Calculated properties

| compound | symmetry | method | remark | formation energy per atom [eV per atom] | measured |
|---|---|---|---|---|---|
| monoclinic Fe7Si2O12 | C2/c | rMS-RPBEl | - | -1.45 | - |
| tetragonal Sn3Pb3Se5Te | P4mm | PBEsol | - | -0.44 | - |
| tetragonal ordered In0.5Ga0.375Al0.125P | P-4m2 | r²SCAN | - | -0.45 | - |
| orthorhombic yttrium orthotantalate | Cmc21 | revTPSS | doubtful: it includes the strain energy of another functional's geometry | -3.17 | YTaO4 (M' monoclinic, P2/c): formation enthalpy -2067 kJ/mol (powder, 298 K, oxide melt solution calorimetry with literature oxide enthalpies) |
| RbLiPtF6 | P-31m | rSCAN | doubtful: it includes the strain energy of another functional's geometry | -1.77 | - |
| rhombohedral Zr4C3O | R-3m | SevenNet-0 (machine-learned potential) | - | -1.35 | - |
| Ge3SeTe2 | Pmmn | PBEsol | - | -0.13 | - |
| tetragonal HgMoIr2 | P4/mmm | PET-MAD-S 1.6 (machine-learned potential) | - | 0.03 | - |
| tetragonal PdCuSn | P4/nmm | LDA | doubtful: it includes the strain energy of another functional's geometry | -0.21 | - |
| trigonal SrRhO6Br | P312 | r²SCAN | doubtful: two programs disagree under PBEsol | -0.96 | - |
| orthorhombic VNiSi | Pnma | SevenNet-l3i5 (machine-learned potential) | - | -0.60 | - |
| La2Ir4GaSi3 | P-4m2 | r²SCAN+SOC | - | -1.04 | - |